crystal & space group & system & theory & remark & calculated E$_{gap}$ [eV] & observed \\
\hline
MnCo & Pm$\bar{3}$m, #221 & - & r2SCAN meta-GGA & - & 0.00 & - \\
YCu$_2$Ge$_2$ & I4/mmm, #139 & (100) surface, thickness t = 8.0 Å & r2SCAN meta-GGA & - & 0.00 & - \\
AlAs & - & (11$\bar{2}$0)-cut slab, thickness of about 9 Å, with substitution of the outermost As by P & DFT (PBE) & - & 0.00 & - \\
chalcopyrite AgInS$_2$ & I$\bar{4}$2d, #122 & (110) surface, thickness t = 4.2 Å & HSE06@PBE & - & 3.09 & bulk AgInS2 (chalcopyrite, I-42d): band gap 1.9 eV \\
PdTe & - & (11-20) film, about 10 Å thick & HSE06 hybrid DFT & - & 0.00 & - \\
LiC & Immm & (010) surface, 7.2 Å film & HSE06@PBE & - & 3.90 & - \\
BiSbSe2Te & R3m & - & HSE06 hybrid DFT & - & 0.69 & BiSbSe2Te (tetradymite solid solution, R-3m): band gap 0.3 eV (77 K, scanning tunneling spectroscopy) \\
GaAlPSb & P3m1, #156 & - & HSE06+D3(BJ) & doubtful: the step to a band edge, which was taken from another method's bands, may not hold here & 0.00 & - \\